Q: What does HSE06 give for LaV3O9 in C2221?
A: The calculated electronic band gap is 4.14 eV.

Task: estimate the HSE06 result for rhombohedral AlSiPo in R-3m, no. 166.
Answer: calculated electronic band gap 1.43 eV

Task: estimate the r²SCAN result for triclinic Ag24FeSb7O32 in P1, no. 1.
Answer: calculated electronic band gap 0.37 eV

Task: estimate the r²SCAN result for monoclinic La3Mg3Ru2 in C2/m, no. 12.
Answer: calculated electronic band gap 0.00 eV

Q: What does HSE06 give for monoclinic MgAl2SiN4 in Pc, no. 7?
A: The calculated electronic band gap is 5.45 eV.

Task: estimate the HSEsol result for Rb24HgCd7I40 in I-4m2.
Answer: calculated electronic band gap 3.23 eV

Task: estimate the HSE06 result for alpha-BiNbO4.
Answer: calculated electronic band gap 4.35 eV
In experiments on it, the band gap is 3.08 eV (powder, diffuse reflectance).

Q: What does r²SCAN give for rhombohedral ZnBeS2 in R3m, no. 160?
A: The calculated electronic band gap is 3.31 eV.

Q: What does HSE06 give for triclinic Sr16V12O39 in P1, no. 1?
A: The calculated electronic band gap is 0.42 eV.

Task: estimate the an optimally tuned hybrid result for orthorhombic Tm2TiO5 in Pnma, no. 62 (remark: 4f levels left out).
Answer: calculated electronic band gap 6.10 eV

Q: What does HSE06 give for orthorhombic Al7Ta16AsO48 in Fmmm, no. 69?
A: The calculated electronic band gap is 0.87 eV.

Q: What does r2SCAN+U give for Cu8Al15VO32 in C2/m?
A: The calculated electronic band gap is 0.45 eV.

Task: estimate the DD-RSH-CAM with spin-orbit coupling result for rhombohedral Ba2Sr(AsO4)2 in R-3m, no. 166.
Answer: calculated electronic band gap 8.28 eV

Q: What does G0W0 with spin-orbit coupling give for triclinic SbAs3Se6 in P-1, no. 2?
A: The calculated electronic band gap is 2.02 eV.

Task: estimate the HSE06 result for rhombohedral CaCdHf2O6 in R3, no. 146.
Answer: calculated electronic band gap 5.29 eV

Q: What does r²SCAN give for cubic TcPt8Ga7Sn8 in F-43m, no. 216 (no spin)?
A: The calculated electronic band gap is 0.00 eV.

Q: What does HSE06 give for tetragonal La2SbTe3 in P4/nmm, no. 129?
A: The calculated electronic band gap is 0.00 eV.

Task: estimate the r²SCAN result for triclinic Ba2V2O7 in P-1, no. 2.
Answer: calculated electronic band gap 3.92 eV
Experiment gives it a band gap of 3.09 eV (powder, UV-visible absorption edge).

Q: What does HSE06 give for hexagonal CaAgP in P6_3/mmc, no. 194?
A: The calculated electronic band gap is 0.82 eV.

Q: What does HSE06 give for Hg4Se3S in Pmn21?
A: The calculated electronic band gap is 0.00 eV.

Task: estimate the HSE06 result for eitelite Na2Mg(CO3)2.
Answer: calculated electronic band gap 6.60 eV

Q: What does PBEsol give for triclinic MnPd72Si23 in P1, no. 1?
A: The calculated electronic band gap is 0.00 eV.

Task: estimate the DD-r2SCANH with spin-orbit coupling result for tetragonal ordered ZnSe0.2S0.8 in I-4m2, no. 119.
Answer: calculated electronic band gap 3.50 eV

Q: What does GW (G0W0 from r2SCAN) give for Bi2Ti4O11 in C2/m (start: r²SCAN)?
A: The calculated electronic band gap is 3.84 eV.
Experimentally, Bi2Ti4O11 (monoclinic, C2/c) has an optical gap of 3.24 eV (powder, UV-Vis diffuse reflectance).

Q: What does evGW0 give for B1 CaO?
A: The calculated electronic band gap is 6.81 eV.
Experiment gives CaO (Fm-3m) a band gap of 6.9 eV (direct, optical).

Q: What does r²SCAN give for trigonal CaRu2O6 in P-31m, no. 162?
A: The calculated electronic band gap is 1.10 eV.

Task: estimate the DD-RSH-CAM result for rhombohedral CaMgS2 in R-3m, no. 166.
Answer: calculated electronic band gap 4.52 eV

Task: estimate the HSE06 result for Li2SrI4 in C2/m.
Answer: calculated electronic band gap 5.04 eV

Q: What does HSE06 give for Na2AsS3 in C2/m?
A: The calculated electronic band gap is 3.08 eV.

Q: What does r2SCAN+rVV10 give for orthorhombic Rb2Bi3 in Fmmm, no. 69?
A: The calculated electronic band gap is 0.00 eV.

Q: What does HSE06 give for cubic ordered Ga0.25Al0.75Sb in P-43m, no. 215?
A: The calculated electronic band gap is 1.10 eV.

Q: What does HSE06 give for Ca7HgHf12O32 in Cm?
A: The calculated electronic band gap is 4.69 eV.